Simulation summary

Q: What does r2SCAN give for ScMgRh4In2 (P4/mmm)?
A: The average interband ε₂ between 800 and 2500 nm is 29.

Task: estimate the r2SCAN+rVV10 result for Ge4Se9 (Pca21).
Answer: V/N 29.2 Å^3/atom
As measured, it has a volume of 28.94 Å³/atom (291 K, diffraction).

Task: estimate the r2SCAN result for alpha-AgF2.
Answer: Ag 4d PDOS per atom integrated over occupied states 9.3, normalized first moment of the occupied Ag 4d projected density of states about the VBM -2.57 eV, F 2p PDOS per atom integrated over occupied states 5.6 and normalized first moment of the occupied F 2p projected density of states about the VBM -3.56 eV

Q: What does r2SCAN give for Na6O(SeO4)2 (Fm-3m)?
A: The Se 4p PDOS per atom integrated over occupied states is 1.4, the normalized first moment of the occupied Se 4p projected density of states about the VBM is -7.06 eV, the O 2p PDOS per atom integrated over occupied states is 5.0 and the normalized first moment of the occupied O 2p projected density of states about the VBM is -3.64 eV.

Task: estimate the HSE06 result for K3OCl (Pnma).
Answer: theoretical VBM–CBM gap 2.42 eV

Task: estimate the r2SCAN result for Ti2NiPdGe2 (Pm).
Answer: electron DOS effective mass 1.1 m₀, NC (300 K) 2.8e+19 cm^-3, energy separation between the two lowest conduction bands 0.18 eV, mh 1.6 m₀, density of states effective mass of holes 2.6 m₀ and effective DOS Nv (T = 300 K) 1e+20 cm^-3

Task: estimate the r2SCAN+rVV10 result for K2AcUSe4 (P2/m).
Answer: conduction-band effective mass 0.44 m₀

Q: What does r2SCAN give for Sr3Cu2Zn4 (P-6m2)?
A: The lightness in the CIE L*a*b* color space is 85, the a* coordinate in CIELAB color space is 1, the colour coordinate b* is 4 and the CIE 1976 a,b chroma is 4.

Task: estimate the r2SCAN+rVV10 result for LaYCl6 (R-3).
Answer: mean Bader charge on lanthanum atoms 2.16 e, mean Bader charge on yttrium atoms 2.20 e and mean Bader charge on chlorine atoms -0.73 e

Task: estimate the r2SCAN result for Mg5Si3 (I4/mcm).
Answer: bare plasma frequency ωpl 3.28 eV, rms Fermi velocity ⟨v_F²⟩^(1/2) 5.28 ×10⁵ m/s, resistivity–mean free path product (ρλ) 26.0 ×10⁻¹⁶ Ω m², lowest plasma frequency ωp 2.39 eV, highest plasma frequency ωp in any direction 3.65 eV and ρ × λ (best axis) 21.6 ×10⁻¹⁶ Ω m²

Q: What does r2SCAN give for Gd3Si2S8Br (C2/c)?
A: The formation energy per atom is -1.67 eV per atom.

Task: estimate the r2SCAN result for Zn2(HPO3)2·5H2O (P-1).
Answer: hole effective mass at 12° from the normal to the bc plane 7.9 m₀, hole mass 8° off [01−1] 25 m₀ and hole mass 16° off [011] 31 m₀

Task: estimate the r2SCAN+rVV10 result for Sr2Au2Bi (P4/mbm).
Answer: spectral width of the hyperbolic regime 0.00 eV and average interband ε₂ between 800 and 2500 nm 12

Q: What does r2SCAN+rVV10 give for Rb2TiSe3 (Cmcm)?
A: The principal EFG component Vzz at the Rb site is 3.56 ×10²¹ V/m², the EFG asymmetry parameter η at the Rb site is 0.87, the abs(CQ) for Rb is 11.5 MHz, the frequency of the uppermost Rb NQR line is 6.43 MHz, the principal EFG component Vzz at the Ti site is -1.29 ×10²¹ V/m² and the EFG asymmetry parameter η at the Ti site is 0.52.

Task: estimate the r2SCAN result for NaRuO2 (C2/m).
Answer: T_ord (mean field) 570 K, Weiss temperature θW 570 K and magnon bandwidth W 527 meV

Task: estimate the r2SCAN+U result for Bi2NiSnO6 (P21/c).
Answer: energy offset ΔE to the next same-spin valence band 0.00 eV